Calculated properties

According to DFT-r2SCAN, AgInSe₂ (silver indium selenide) (space group Pmn2₁, No. 31) has a cell volume per atom of 28.4 Å3/atom. In experiments on AgInSe2 (I-42d), the volume is 27.00 Å³/atom (diffraction).
At the HSE06+D3 level, CaAgTeBr (space group R-3m) shows a cell volume per atom of 29.7 Å3/atom.
According to DFT-PBEsol, AuO (gold oxide) (space group P2₁/c, No. 14) has a cell volume per atom of 14.5 Å3/atom.
According to DFT-PBEsol, intermetallic TaPd₉Ga₂ (space group I4/mmm, No. 139) (ordering with I4/mmm symmetry, 67% of pairs unlike) has a cell volume per atom of 14.6 Å3/atom.
At the r2SCAN+D3(BJ) level, WSe₂ (tungsten selenide) (space group R-3m, No. 166) shows a cell volume per atom of 20.3 Å3/atom. In the lab, WSe2 (P63/mmc) shows a volume of 20.26 Å³/atom (diffraction).
At the DFT-PBEsol level, Nb2WCo5 (space group Imm2) shows a cell volume per atom of 12.4 Å3/atom.
According to PET-MAD-S 1.6 (machine-learned potential), Sc₂Ag₂Cu₂MgIn (space group P-4m2, No. 115) has a cell volume per atom of 17.7 Å3/atom.
At the r2SCAN+D3(BJ) level, V₂Sn₃S₆Se₄ (space group P3m1, No. 156) (+1% [11-20] uniaxial strain) shows a cell volume per atom of 22.3 Å3/atom.
According to DFT-PBEsol, scheelite-type BaWO4 (space group I41/a) has a cell volume per atom of 16.5 Å3/atom.
At the PET-OMat-S (machine-learned potential) level, In₃GaP₂As₂ (space group Cmm2, No. 35) shows a cell volume per atom of 26.5 Å3/atom.
According to r2SCAN+D3(BJ), TeO₂ (space group C2, No. 5) has a cell volume per atom of 15.1 Å3/atom. As measured, TeO2 (P41212) has a volume of 14.70 Å³/atom (diffraction).
According to SevenNet-0 (machine-learned potential), MnFe₆Ge (manganese iron germanide) (space group P-6m2, No. 187) (+3.6% [11-20] uniaxial strain) has a cell volume per atom of 11.6 Å3/atom.
At the DFT-PBEsol level, Pb₃Si₃N₈ (space group P-6, No. 174) ((0001) in-plane biaxial strain of -1.6%) shows a cell volume per atom of 13.3 Å3/atom.
At the rVV10 level, CTe₂ (space group Cmce, No. 64) (pressure: 2 GPa) shows a cell volume per atom of 28.2 Å3/atom.
At the DFT-PBEsol level, Ba₂VO₃H (space group Immm, No. 71) shows a cell volume per atom of 14.4 Å3/atom.
According to PET-OMat-S (machine-learned potential), intermetallic PdAu₂In₆ (space group C2/m, No. 12) (C2/m atomic arrangement) has a cell volume per atom of 24.0 Å3/atom.
At the CHGNet 0.3.0 (machine-learned potential) level, Ca₆CrSO₇ (space group F-43m, No. 216) shows a cell volume per atom of 15.7 Å3/atom.
According to DFT-PBEsol, ScNiGa (space group P-62m) (-1.5% uniaxial strain along [1-100]) has a cell volume per atom of 15.0 Å3/atom.
At the DFT-r2SCAN level, Mg₂Pb₂SSe₃ (space group P3m1, No. 156) shows a cell volume per atom of 31.1 Å3/atom.
At the MS-B86bl level, orthorhombic tridymite (SiO₂) (space group C222₁, No. 20) (-1% [100] uniaxial strain) shows a cell volume per atom of 15.8 Å3/atom. Experiment gives unstrained SiO2 (C2221) a volume of 15.08 Å³/atom (diffraction).
At the DFT-PBEsol level, intermetallic Nb₃Ta₂Mo₄ (space group P-3m1, No. 164) shows a cell volume per atom of 16.4 Å3/atom.
At the DFT-PBEsol level, Sc2Au2In3 (space group C2/m) shows a cell volume per atom of 21.3 Å3/atom.
According to DFT-PBEsol, intermetallic Ir₄PtNi (space group Pm, No. 6) has a cell volume per atom of 13.8 Å3/atom.
At the DFT (LDA) level, ZrTaC₂ (zirconium tantalum carbide) (space group P-3m1, No. 164) shows a cell volume per atom of 11.6 Å3/atom.